First-principles data

compound & symmetry & system & theory & remark & result & expt. \\
\hline
BiCoO3 & Pnma & (011) surface & r2SCAN+U & with the H2O split & E_ads(H₂O) on a metal or metalloid ion -1.22 eV; E_ads(H₂O) − E_ads(NH₃) on a metal or metalloid ion -0.31 eV & - \\
Y2GeS & I41/amd & (001) surface & DFT-r2SCAN & - & E_surf 0.78 J m-2 & - \\
NaSmF₄ & P1 & - & DFT-r2SCAN & - & bulk modulus 80 GPa & - \\
Ni₂HfSb & P6₃/mmc & (10-11) facet, treated as non-magnetic & r2SCAN+rVV10 & - & WF 4.10 eV & - \\
Cu10Sn3 & P63/m & - & DFT-r2SCAN & - & average volume per atom 13.9 Å^3/atom & volume = 14.02 Å³/atom (diffraction) \\
CaZn₂F₆ & Pbcn & (311) facet & DFT-r2SCAN & - & IP 8.08 eV & - \\
C15 TaV₂ & - & (110) facet & DFT-r2SCAN & - & E_surf 2.90 J m-2 & - \\
Ni₇O₈ & Fm-3m & - & r2SCAN+U+rVV10 & - & max. atomic moment 1.66 μB; magnetization 0.00 T; FM stabilisation energy against the most favourable competing order -110 meV per magnetic atom & - \\
Al₃₁Si₁₆BiTe₁₆ & P2 & - & DFT-r2SCAN & - & ε_∞ (r2SCAN) 10.24 & - \\
KAlTe₂ & I4/mcm & - & r2SCAN+rVV10 & - & calculated density 4.19 g/cc; energy relative to the most stable decomposition products -84 meV atom⁻¹; cohesive energy of the solid 3.36 eV atom⁻¹ & - \\
ScHf₅Si₄ & P4/m & - & DFT-r2SCAN & - & elongation of the Wulff polyhedron 1.04; flatness of the Wulff polyhedron 1; weighted surface energy γ̄ (Wulff shape) 2.01 J m-2; formation energy at a particle size of 5 nm -0.531 eV atom⁻¹; Wadell sphericity of the Wulff polyhedron 0.96 & - \\
ScRhSb & Pnma & - & DFT-r2SCAN & - & calculated E_gap 0.00 eV & - \\
ScRuB₂ & Pnma & - & DFT-r2SCAN & - & enthalpy of formation -0.76 eV atom⁻¹ & - \\
BiInSe3 & Cmc21 & - & the study of doping limits (r2SCAN+rVV10, against HSE06's band edges) & - & E_C − E_F at the n-type doping limit 0.06 eV & - \\
Cu₂InAlTe₄ & I-4 & - & DFT-r2SCAN & - & bulk modulus 52 GPa & - \\
Li₇W₅O₁₆ & P-1 & - & r2SCAN+U & - & calculated min. direct gap 2.16 eV & - \\